We ran SevenNet-0+D3(BJ) (machine-learned potential) on Hf₂ZrTiO₈ [No. 6] and found that its volume is 11.3 Å³ per atom.
We ran DFT-PBE on LiAsSe₂ [No. 166] and found that its volume is 21.0 Å³ per atom. Measurements on LiAsSe2 (Cc) find a volume of 21.74 Å³/atom (100 K, diffraction).
We ran DFT-PBE on BaH₂ [No. 225] and found that its volume is 21.2 Å³ per atom. When BaH2 (Pnma) is measured, the volume is 18.54 Å³/atom (diffraction).
When skutterudite LaRu₄P₁₂ (-0.5% equibiaxial strain in (001)) is calculated with DFT-PBE, the volume is 15.6 Å³ per atom.
We ran PBEsol+D3(BJ) on TlSbO₂ [No. 99] (-2.25% equibiaxial strain in (001)) and found that its volume is 16.8 Å³ per atom.
When InGa₅SbAs₅ [No. 156] is calculated with PET-MAD-S 1.6+D3(BJ) (machine-learned potential), the volume is 24.3 Å³ per atom.
We ran PET-OMAD-S (machine-learned potential) on Ta5TiC3Si3 [Cm] (-1.5% biaxial strain in the (001) plane) and found that its volume is 13.4 Å³ per atom.
We ran GFN1-xTB (tight binding) on PtNi₇Si₈ [No. 8] (under an applied pressure of 2.5 GPa) (remark: doubtful: it relaxed to a cell whose proportions differ from the given one's by over 8%) and found that its volume is 13.9 Å³ per atom.
When maricite NaMnPO₄ (-1% equibiaxial strain in (100)) is calculated with DFT-PBEsol (remark: not the ground state), the volume is 11.7 Å³ per atom. When unstrained NaMnPO4 (Pnma) is measured, the volume is 11.46 Å³/atom (diffraction).
When LuGa₂AlS₆ [No. 146] (+4.5% equibiaxial strain in (0001)) is calculated with DFT-PBEsol, the volume is 20.1 Å³ per atom.
When Zr2TiGeO8 [Cm] is calculated with DFT-PBEsol, the volume is 13.1 Å³ per atom.
We ran MACE-MPA-0 (machine-learned potential) on Ir₂PdNiSi₄ [No. 6] and found that its volume is 14.0 Å³ per atom.
We ran DFT (r2SCAN) on HfZr₃O₈ [No. 38] (-3% equibiaxial strain in (001)) and found that its volume is 10.7 Å³ per atom.
We ran DFT-PBE on ZrMoC₂ [No. 166] (uniaxial [0001] strain of -2.4%) and found that its volume is 11.4 Å³ per atom.
When MgW [No. 65] (-2% equibiaxial strain in (010)) is calculated with PET-OMat-S (machine-learned potential), the volume is 16.7 Å³ per atom. As measured, unstrained MgW (P2/c) has a volume of 32.58 Å³/atom (diffraction).
We ran PET-OMat-S+D3(BJ) (machine-learned potential) on α-HfNBr (under an applied pressure of 4 GPa) and found that its volume is 19.2 Å³ per atom. Experiment gives HfNBr (Pmmn) at ambient pressure a volume of 21.12 Å³/atom (diffraction).